Simulation summary

PBE run on Ba2ZrTiO6 [P4/mmm], +3% biaxial strain in the (110) plane, other dimensions held finished: effective mass of electrons = 0.71 mₑ
MS2 run on rock salt SiC [Fm-3m, cubic] (remark: doubtful: it includes the strain energy of another functional's geometry) finished: energy per atom referenced to the Pmm2 structure = -315.8 meV/atom
r2SCAN run on WMoS2Se2, sheet, -0.8% biaxial strain in its plane finished: E_vac − E_VBM = 5.61 eV
PBEsol run on Pt3Sb [I4/mmm], +0.75% shear strain between [100] and [001] (remark: doubtful) finished: density of states within about 0.2 eV of the Fermi energy = 0.179 states/eV per atom
AM05 run on Ag3Ni [Pm-3m, cubic] finished: average Fermi velocity = 5.040 10⁵ m/s
PBEsol run on orthorhombic FeS2 finished: computed energy gap = 0.89 eV
PBE run on AlScMgO4 [R3m, rhombohedral], under biaxial strain of +1.5% in the (0001) plane, other dimensions fixed finished: strain energy = 5.473 meV/atom, avg. in-plane stress (+ = tension) = 5.400 GPa
PET-OMat-S (machine-learned potential) run on delafossite CoPdO2 [R-3m, rhombohedral], ε_[11-20] = -1%, uniaxial finished: atomic volume = 10.4 A^3/atom
optB86b-vdW run on HfSi7C8 [Pm] finished: hole eff. mass (directional harmonic avg.) = 1.294 mₑ
LDA run on ordered Ga0.5Al0.5Sb [P3m1, trigonal], (11-20) plane strained biaxially by -3% finished: lowest Γ-point phonon frequency excluding acoustic modes (imaginary reported as negative) = 32.55 cm^-1
CHGNet 0.3.0 (machine-learned potential) run on CuPt-ordered Ga0.5Al0.5As, ε_[0001] = +3%, uniaxial finished: strain energy = 2.598 meV/atom, uniaxial normal stress (compression negative) = 1.218 GPa
PET-OMAD-S (machine-learned potential) run on WP [I41md, tetragonal] (remark: doubtful: differences from other cells or methods may come from unequal k-meshes, smearings or other settings) finished: elastic stiffness coefficient c44 = 93.38 GPa, Poisson's ratio ν_H in the Hill approximation = 0.325, polycrystalline longitudinal sound velocity = 5.498 km/s, transverse sound velocity v_t of the polycrystalline aggregate = 2.799 km/s, Debye characteristic temperature from elastic data = 384.8 K; vs measured: WP (Pnma): Debye temperature = 472 K (single crystal, calorimetric, low-temperature specific heat)
PBEsol run on Ba2BiTaO6 [R-3], -1.6% biaxial strain in the (0001) plane finished: ε_zz (z normal to the (0001) plane) = 1.847 %
PBE run on ordered Si0.5Ge0.5 [P63/mmc, hexagonal] finished: average Fermi velocity = 11.75 10⁵ m/s, energy per atom referenced to the Imm2 structure = 328.1 meV/atom
r2SCAN run on MgCd2ZnSe4 [R3m], on the lattice of MgCd2ZnS4 finished: computed energy gap = 1.82 eV
PBEsol run on TaRuC2 [P-6m2], at 3 GPa finished: Fermi-level density of states = 0.647 states/eV per atom, average Fermi velocity = 2.559 10⁵ m/s
PBEsol run on Sn2FeNiSm [I-4m2, tetragonal], under 4 GPa pressure finished: magnetic moment per atom = 1.58 μB per atom
LDA run on ScN [Fm-3m, cubic] finished: unit-cell parameter a = 4.428 Å, density ρ = 4.511 g/cc, nearest-neighbor distance averaged over all atoms = 2.214 Å, minimum distance from N to its nearest neighbors = 2.214 Å, maximum first-shell N–neighbour separation r_max = 2.214 Å; vs measured: a = 4.505 Å (NaCl type), density = 4.34 g/cm³ (NaCl type, 298 K)
LDA run on FeS [P4/nmm, tetragonal] finished: atomic volume = 15.0 A^3/atom; vs measured: volume = 17.03 Å³/atom (298 K, diffraction)
HSE06@PBE run on fluorite-type BaCl2 finished: computed direct band gap = 6.864 eV
PBEsol+D3 run on K3ClBr2 [P-6m2, hexagonal], P-6m2 configuration, 19% heteroatomic pairs (remark: doubtful: it includes the strain energy of another functional's geometry) finished: total energy minus that of the P-6m2 configuration in which 38% of pairs are unlike = 1.885 meV/atom
r2SCAN run on AlSb finished: computed direct band gap = 2.083 eV; vs measured: smallest direct gap = 2.22 eV (single crystal, 300 K, p-type, electroreflectance)
PBE run on VCdAgO4 [Pnma, orthorhombic], ε_[001] = -1.2%, uniaxial finished: atomic volume = 13.9 A^3/atom; vs measured: unstrained VCdAgO4 (Pnma): volume = 13.29 Å³/atom (diffraction)
r2SCAN run on GaY3N4 [P-43m] finished: atomic volume = 16.4 A^3/atom
PBE run on Zn2Cd3MgO6 [Cm, monoclinic], (001) plane strained biaxially by +1.6% finished: atomic volume = 14.5 A^3/atom
PBE run on AgV2O4 [I41/amd, tetragonal], antiferromagnetic order between adjacent (001) planes finished: atomic volume = 11.7 A^3/atom
PBEsol run on Zr5CN4 [I4/m, tetragonal] finished: Fermi-level density of states = 0.268 states/eV per atom
WC run on PdS2, nanosheet finished: effective mass of electrons = 0.86 mₑ
PBEsol run on B2 AlRh [Pm-3m, cubic], under 5 GPa pressure finished: atomic volume = 12.8 A^3/atom
PBE run on GaV6TmGe5 [P-6m2, hexagonal] finished: unit-cell parameter a = 5.223 Å, c-axis lattice parameter = 8.581 Å
rev-vdW-DF2 run on ScGe2SbTe5 [P3m1, trigonal], (0001) plane strained biaxially by +1.5% finished: atomic volume = 29.7 A^3/atom
CHGNet 0.3.0 (machine-learned potential) run on PtSTe [F-43m, cubic] finished: atomic volume = 24.9 A^3/atom